DFT results

| compound | space group | system | method | remark | result | experimental value |
|---|---|---|---|---|---|---|
| BiInMg | P4/nmm | - | DFT (PBEsol) | without LO-TO splitting | highest zone-center phonon 206 cm-1 | - |
| FLi | Fm-3m | at 12 GPa | GW (G0W0 from PBE) | - | calculated band gap 15.16 eV | FLi (NaCl structure, Fm-3m) at ambient pressure: band gap = 13.6 eV |
| zinc-blende CdS | F-43m | -3.6% biaxial strain in the (001) plane, other dimensions held | Stillinger-Weber (force field) | - | energy relative to the unstrained cell 31.08 meV/atom; mean in-plane stress, positive in tension -5.952 GPa | - |
| ilmenite MgO3Sn | - | - | DFT (PBEsol) | - | elastic constant C13 83.69 GPa; elastic constant C33 228.9 GPa; elastic constant C44 72.21 GPa; Poisson's ratio (Hill average) 0.280; longitudinal speed of sound in a polycrystal 6.782 km/s; transverse speed of sound in a polycrystal 3.751 km/s | - |
| HfN3Zr2 | P-3m1 | - | PET-OMat-S (machine-learned potential) | - | lowest optical phonon at the zone centre (negative if imaginary) 111.3 cm⁻¹ | - |
| rock-salt PSc | - | - | r2SCAN meta-GGA | - | volume 18.8 Å³/atom | volume = 18.74 Å³/atom (diffraction) |
| ordered Hg0.5Zn0.5Se | R3m | - | mBJ | - | calculated smallest direct gap 1.013 eV | - |
| rock-salt NTi | Fm-3m | -3.6% [110] uniaxial strain, lateral dimensions fixed | r2SCAN meta-GGA | - | calculated band gap 0.00 eV | unstrained NTi (rock-salt (B1), Fm-3m): band gap = 0 eV (a metal, no gap) |